Simulation summary

MACE-MPA-0 (machine-learned potential) predicts that Co4NiVS8 (space group R3m) has a V/N of 14.8 A^3/atom.

PBEsol predicts that Cr₃Ti₃C₄ (space group P3m1) has an a-axis lattice constant of 2.971 Å, a lattice parameter c of 14.00 Å, a volumetric mass density of 5.392 g/cm³ and a ⟨d_NN⟩ of 2.010 Å.

r2SCAN predicts that Y₄CNS₂ (space group P2/m) ((001) plane strained biaxially by +0.8%) has a largest N–ligand distance in the first coordination shell of 2.520 Å and an ε_⊥ (normal to the (001) plane) of -0.490 %.

WC gives Cu₃Mn₃Se₈ (space group R3̄m) (120° magnetically ordered state) a maximum local spin moment of 3.005 Bohr magnetons and an energy relative to the ferromagnetically initialized state of 37.87 meV per Mn atom.

GW (G0W0@r2SCAN) gives BaKP (space group F4̄3m) ((110) plane strained biaxially by +1.2%) a calculated band-gap energy of 1.94 eV.

PET-OMat-S (machine-learned potential) predicts that WTi₅C₂ (space group Pm) has a shear modulus (VRH average) of 58.54 GPa, a Young's modulus E in the Hill approximation of 154.8 GPa, a ν (Hill average) of 0.322, a longitudinal sound velocity v_l (polycrystalline) of 5.848 km s⁻¹, a S-wave velocity of the polycrystalline material of 2.994 km s⁻¹ and a θ_D^el of 412.2 K.

MGGAC gives Mo₅Sc (space group C2/m) a D(E) averaged from about 0.2 eV below to about 0.2 eV above E_F of 0.657 states/eV per atom.

PET-MAD-S 1.6 (machine-learned potential) predicts that Sn₂Ti₆As (space group P6̄2m) has a heat of formation of -0.57 eV/atom.

r2SCAN predicts that ZnHg₃S₂Se₂ (space group P3m1) (remark: doubtful) has a V/N of 26.1 A^3/atom.

SCAN gives PtNi3Si2 (space group P-6m2) (at 4.5 GPa) a V/N of 11.4 A^3/atom.

PBEsol gives LaSr₅N₄ (space group C2/m) ((100) plane strained biaxially by +0.5%) (remark: doubtful: the average over energy may be far from the value at the Fermi level itself, and can even change the other way) a D(E) averaged from about 0.2 eV below to about 0.2 eV above E_F of 0.309 states/eV per atom.

PBEsol predicts that Pd₃Rh (space group Pmmn) has a volumetric mass density of 12.15 g/cm³, an a-axis lattice constant of 4.493 Å, a unit-cell parameter b of 5.435 Å and a ⟨d_NN⟩ (Pd site, 12-fold coordination) of 2.733 Å.

PBEsol predicts that Zn₂Hg₃STe₄ (space group R3m) has a heat of formation of -0.22 eV/atom.

SevenNet-0 (machine-learned potential) predicts that Sc2PtAl4Sn2 (space group I4/mmm) has a heat of formation of -0.66 eV/atom.

LDA gives Mg₄CsPAs₂ (space group P4/mmm) a shear modulus (VRH average) of 23.27 GPa, a Young's modulus E in the Hill approximation of 56.67 GPa, an elastic stiffness constant C11 of 89.15 GPa, an elastic stiffness constant C12 of 17.29 GPa and an elastic stiffness constant C13 of 13.89 GPa.

HSE06 predicts that ordered Hf₀.₇₅Zr₀.₂₅Fe₂ (space group R3m) has a magnetization M of 1.33 μB per atom.

HSEsol predicts that CoPt3Fe4 (space group C2/m) has a magnetization M of 2.00 μB per atom.

AM05 predicts that GaNiPtTi (space group F4̄3m) has a calculated band-gap energy of 0.00 eV.

evGW0@r2SCAN gives N (space group R-3c) (at 0.5 GPa) (remark: doubtful: the pseudopotential, basis or grid may have caused an error) a calculated lowest direct bandgap of 13.98 eV. In the lab, N2 (Pa-3) shows an optical gap of 8.5 eV (film, 6 K, VUV absorption).

PBEsol+DMFT gives MnAg₂BaS₄ (space group I222) (strained +1.5% in shear between [001] and [100]) a maximum long-time d-shell magnetic moment in the paramagnetic phase of 3.307 Bohr magnetons and a max. instantaneous d moment of 3.533 Bohr magnetons.

MACE-MPA-0 (machine-learned potential) predicts that ScSbGa₂O₆ (space group R3) has a V/N of 11.7 A^3/atom.

r2SCAN predicts that BaCuO2 (space group Cmmm) (+0.8% uniaxial strain along [010]) has a calculated band-gap energy of 0.00 eV.

MACE-MPA-0 (machine-learned potential) gives In₃Rh₄Sc (space group R3̄m) a bulk modulus B of 142 GPa.

HSE06 predicts that Al₆Ir₂CaSr (space group Amm2) has a D(E) averaged from about 0.2 eV below to about 0.2 eV above E_F of 0.440 states/eV per atom.

LDA predicts that Sn₂Ga₄FeSc₂ (space group I4/mmm) (+1.5% (001) biaxial strain, out-of-plane dimension fixed) has a strain energy of 5.420 meV per atom and an avg. in-plane stress (+ = tension) of 3.074 GPa.

MACE-MPA-0 (machine-learned potential) gives AsSeO (space group I4/mmm) a heat of formation of -0.37 eV/atom.

HSE06 predicts that SrGeF (space group R3̄m) has a calculated band-gap energy of 1.11 eV.

optB88-vdW gives ordered Sn₀.₅Si₀.₅P (space group I4̄2d) a calculated band-gap energy of 0.00 eV.

PBEsol predicts that PtRh₂Mo (space group Pmm2) (under uniaxial strain of +2.25% in the [010] direction) has a V/N of 14.4 A^3/atom.

TPSS predicts that B2 SrTe (at a pressure of 1 GPa) has a V/N of 33.2 A^3/atom.

SOGGA11 gives Ni4CuSn2Sb (space group I4/mmm) a heat of formation of 0.06 eV/atom.

PBEsol+D3 gives C₄H₁₀N₂O₂ (space group Pnma) ((100) plane strained biaxially by +1.6%) a m_e* of 2.46 mₑ.